Calculated properties

Q: What does DFT-PBEsol give for YAg5 (C2/m) (remark: doubtful: it relaxed to a cell whose proportions differ from the given one's by over 8%)?
A: The V/N is 18 Å3/atom.

Task: estimate the PET-OMAD-S (machine-learned potential) result for In₂CaTe₄ (I422, No. 97) ((001) biaxial strain, ε = -1.5%).
Answer: V/N 32 Å3/atom

Task: estimate the DFT-HSE06 result for MoV₂Ge₂ (P4/mbm, No. 127).
Answer: V/N 14 Å3/atom

Q: What does DFT-PBEsol give for Nb₂SbO₇F (Cmmm, No. 65) ((001) biaxial strain, ε = -3%)?
A: The V/N is 11 Å3/atom.

Task: estimate the DFT-PBEsol result for W2RuCo5 (Amm2) (-1.5% uniaxial strain along [010]).
Answer: V/N 12 Å3/atom

Q: What does PET-OMAD-S (machine-learned potential) give for MoWY₂Si₂C (Cm, No. 8)?
A: The V/N is 17 Å3/atom.

Q: What does DFT-HSE06 give for InIr₇ (Fm3̄m, No. 225)?
A: The V/N is 15 Å3/atom.

When Nb2CS2 (P-3m1) at ambient pressure is measured, the volume is 15.82 Å³/atom (diffraction).
Task: estimate the r2SCAN+D3(BJ) result for 1T-Nb2CS2 (P-3m1) (at 0.5 GPa).
Answer: V/N 16 Å3/atom

Q: What does DFT-PBEsol give for Cd₂Cu₂Pd (R3̄m, No. 166)?
A: The V/N is 15 Å3/atom.

Q: What does DFT-r2SCAN give for HfAg5 (P4/mmm)?
A: The V/N is 18 Å3/atom.

Q: What does DFT-PBEsol give for Bi₂SnAgTe₄ (P2/m, No. 10) (under an applied pressure of 8 GPa)?
A: The V/N is 26 Å3/atom.

Task: estimate the DFT-r2SCAN result for V2CrCo9 (P4/mmm).
Answer: V/N 10 Å3/atom